First-principles data

Ni2GeSi [P21/m] by the RPA on formation and cohesion (on r²SCAN's orbitals) -> formation energy by the RPA -0.31 eV per atom, cohesive energy by the RPA 4.52 eV per atom
SrCaCu [Cmcm] by the RPA on formation and cohesion (on r²SCAN's orbitals) -> formation energy by the RPA -0.06 eV per atom, cohesive energy by the RPA 2.17 eV per atom
B20 CoGe by the RPA on formation and cohesion (on r²SCAN's orbitals) (remark: from ferromagnetic hcp Co) -> formation energy by the RPA -0.13 eV per atom
Mn2Co3Si [Cmmm] by the RPA on formation and cohesion (on r²SCAN's orbitals) (remark: from α-Mn and ferromagnetic hcp Co) -> formation energy by the RPA -0.22 eV per atom
Sc₆TeSe₅ [P6̄m2] by the RPA on formation and cohesion (on r²SCAN's orbitals) -> formation energy by the RPA -1.68 eV per atom, cohesive energy by the RPA 4.82 eV per atom
L10 FePt [P4/mmm] by the RPA on formation and cohesion (on r²SCAN's orbitals) -> formation energy by the RPA -0.36 eV per atom, cohesive energy by the RPA 5.26 eV per atom [expt.: formation enthalpy = -45.9 kJ/mol, or -0.238 eV per atom (give or take 0.02)]